How well do first-principles methods describe Na4Fe2(PO4)3 (R-3c)?

Volume. Experiment gives 11.73 Å³/atom (293 K, diffraction). Calculations give 11.65 Å³/atom with r2SCAN+U.